DFT results

Au5Pt3 (#123) / PBEsol / formation energy: 0.0 eV/atom
Ti2VC2 (#166) / MS1 / formation energy: -0.6 eV/atom
Cd2InN (#194) / r2SCAN+D3(BJ) / formation energy: 0.4 eV/atom
Sr2MnTeO6 (#87) / PBEsol (remark: not the ground state) / formation energy: -2.1 eV/atom
SrPbCu2O2S2 (#156) / r2SCAN+rVV10 / formation energy: -1.2 eV/atom
Ca3GaO (#221) / HSE06 / formation energy: -1.4 eV/atom
AuAgCu (#107) / HSE06 / formation energy: 0.0 eV/atom
Rh2PdZn3 (#123) / PBEsol / formation energy: -0.5 eV/atom
CaAgZn2 (#160) / HSE06 / formation energy: -0.2 eV/atom
Cu2Hg2Sc2TeS5 (#1) / PET-OMAD-S (machine-learned potential) / formation energy: -0.8 eV/atom
HfZr2Ti3Nb3Pd3 (#35) / optB86b-vdW (remark: doubtful: it includes the strain energy of another functional's geometry) / formation energy: -0.3 eV/atom
LaPdZn2 (#160) / optB88-vdW / formation energy: -0.5 eV/atom
NaPbIrH6 (#216) / PBEsol / formation energy: -0.2 eV/atom
SrHfCuAs2 (#119) / r2SCAN+rVV10 / formation energy: -0.9 eV/atom
PtTe2 (I4/mmm) / MACE-MPA-0 (machine-learned potential) (remark: doubtful: it includes the strain energy of another functional's geometry) / formation energy: 0.1 eV/atom; vs measured: PtTe2 (P-3m1): formation enthalpy = -14 kcal/mol (298 K)
IrCuZn4 (#123) / HSE06 / formation energy: 0.0 eV/atom
NaLi3H4 (Pm-3m) / LDA / formation energy: -0.4 eV/atom
MgAg2PbS4 (#111) / mBEEF / formation energy: -0.5 eV/atom
Cu2InGaSe2S2 (Fmm2) / PBEsol / formation energy: -0.5 eV/atom
zinc blende boron monophosphide (#216) / HSE06 (remark: doubtful: it includes the strain energy of another functional's geometry) / formation energy: -0.5 eV/atom; vs measured: formation enthalpy = -115.5 kJ/mol (298 K, fluorine combustion calorimetry)
HfAgZn2 (#225) / PBEsol / formation energy: -0.1 eV/atom
ScPt2Sn (#194) / PET-OMat-S (machine-learned potential) / formation energy: -0.9 eV/atom
SrPdCuGe2 (#119) / SG4 / formation energy: -0.6 eV/atom
SrNi2B2N (I4/mmm) / HSE06 / formation energy: -0.5 eV/atom